Calculated properties

We ran r2SCAN meta-GGA on Ti₂W₃Si₂C₇ in R3m (uniaxial strain ∥ [0001]: +2%) and found that its lattice constant a is 3.178 Å, its unit-cell edge length c is 59.16 Å, its crystal density is 7.580 g/cm³, its mean nearest-neighbour distance is 1.974 Å, its minimum first-shell distance around Ti is 1.985 Å and its longest Ti bond length in the first coordination shell is 2.185 Å.
We ran SevenNet-l3i5 (machine-learned potential) on BiSn₂Ag₆Ni₃ in P3m1 and found that its volume is 18 Å³/atom.
We ran DFT (PBEsol) on Cd₂Ag₃SbO₆ in C2/m and found that its minimum optical phonon frequency ω_min at the Γ point (imaginary modes negative) is 33.71 cm-1.
We ran HISS on K3Li2Nb5O15 in P4/mbm (-1.5% biaxial strain in the (110) plane) and found that its calculated smallest direct gap is 4.343 eV. Measurements on unstrained K3Li2Nb5O15 (P4bm) find a band gap of 3.2 eV (298 K).
When TiOF in P41212 (on the lattice of VOF) is calculated with OFR2, the total magnetic moment per atom is 0.3 μ_B/atom.
We ran HSE06 hybrid DFT on SnCd₅S₅Se in P3m1 and found that its calculated band gap Eg is 0.0 eV.
We ran DFT (PBEsol) on CrZr₃N₄ in R3̄m and found that its heat of formation is -1.6 eV/atom.
We ran HSE06 hybrid DFT on Rh in Fm-3m (-1.2% uniaxial strain along [111]) and found that its volume is 13 Å³/atom. As measured, unstrained Rh (Fm-3m) has a volume of 13.75 Å³/atom (diffraction).
We ran MACE-MPA-0 (machine-learned potential) on Al₃NiLuLa₂Ge₂ in Amm2 (uniaxial strain ∥ [010]: +1%) and found that its volume is 21 Å³/atom.
When InCo₂MnN in P4/mmm is calculated with DFT (PBEsol), the element-resolved orbital moment for the most magnetic element is 0.021 Bohr magnetons, the Poisson's ratio (Hill) is 0.293, the polycrystalline longitudinal sound velocity is 5.287 km s⁻¹, the transverse sound velocity vt of the polycrystalline aggregate is 2.862 km s⁻¹ and the θD from the mean sound velocity is 425.3 K.
We ran DFT (PBEsol) on ZnAl₅Ag₉ in R3 and found that its volume is 17 Å³/atom.
We ran vdW-DF2 on Ag₇Rh in Fm3̄m and found that its density of electronic states g(E) within roughly 0.4 eV on either side of the Fermi level is 0.411 states/eV per atom.
When a two-dimensional (2D) nanosheet of Mo₂S₂SeTe (biaxially strained in plane by +1.6%) is calculated with HSE06 hybrid DFT, the calculated smallest direct gap is 1.747 eV, the elastic strain energy is 7.094 meV/atom and the mean in-plane 2D stress (positive = tensile) is 2.337 N/m.
When c-titanium(IV) sulfide (-2% equibiaxial strain in (110)) is calculated with DFT-LDA, the elastic strain energy is 6.018 meV/atom and the average in-plane normal stress (+ tensile, − compressive) is -2.720 GPa.
We ran r2SCAN meta-GGA on Zr₆Ga₂SO in Fm3̄m and found that its crystal density is 6.317 g/cm³, its mean nearest-neighbour distance is 2.429 Å, its lattice constant a is 9.176 Å and its average distance from the Ga site to its 12 nearest neighbors is 3.246 Å.
When RbLiMoO₄ (lithium rubidium molybdate) in P31c (+1% equibiaxial strain in (0001)) is calculated with TASK, the calculated band gap Eg is 5.6 eV.
We ran DFT (PBEsol) on Na₉AsTe₃ in Pm3̄m and found that its effective mass of electrons is 0.17 m_e.
We ran DFT (PBEsol) on Heusler AlCo₂Ta ((001) biaxial strain, ε∥ = +1%, ε⊥ = 0) (remark: doubtful) and found that its near-EF spin polarization is 27.98 %.
We ran MS-PBEl on RuTaP in Pnma (remark: doubtful: it includes the strain energy of another functional's geometry) and found that its heat of formation is -0.8 eV/atom.
We ran WC on Pb₄Pd₃ in R3̄m and found that its calculated band gap Eg is 0.0 eV.
We ran PET-OMat-S (machine-learned potential) on Ni₂FeTa in Amm2 and found that its compression modulus is 200 GPa.
We ran HSEsol on CrHfF6 in I4/mmm (spins alternating (101) planes) and found that its maximum spin magnetic moment on a single atom is 3.757 Bohr magnetons.
When Ti₂ZrGeO₈ in Cm (at p = 5 GPa) is calculated with r2SCAN meta-GGA, the lattice constant a is 10.51 Å, the unit cell dimension b is 3.784 Å, the unit-cell edge length c is 7.533 Å, the crystal density is 4.601 g/cm³, the mean nearest-neighbour distance is 1.902 Å and the minimum first-shell distance around O is 1.856 Å.
When Zn7Al in Fm-3m is calculated with r2SCAN meta-GGA, the crystal density is 6.892 g/cm³, the mean nearest-neighbour distance is 2.743 Å, the lattice constant a is 7.759 Å and the average distance from the Zn site to its 12 nearest neighbors is 2.743 Å.